DFT results

| formula | space group | case | functional | V/N [Å³/atom] | experiment |
|---|---|---|---|---|---|
| Hg2SSe | P3m1 | uniaxially strained by +0.5% along [0001] | Stillinger-Weber (force field) | 27 | - |
| Al3NAsSb | P3m1 | - | DFT-r2SCAN | 20 | - |
| ZrSe2 | P4_2/nmc | - | MACE-MPA-0 (machine-learned potential) | 24 | - |
| FePdAgIn | F-43m | at 4 gigapascals | DFT-PBEsol | 15 | - |
| InGaO3 II | - | - | DFT-PBE | 12 | volume 11.42 Å³/atom (diffraction) |
| GeSi3O8 | C2 | (001) plane strained biaxially by +1% | DFT-PBEsol | 15 | - |
| Ge2SiC | P-6m2 | at 6 gigapascals | rev-vdW-DF2 | 16 | - |
| Ho2Cr3C6 | Cmmm | - | DFT-PBE | 10 | - |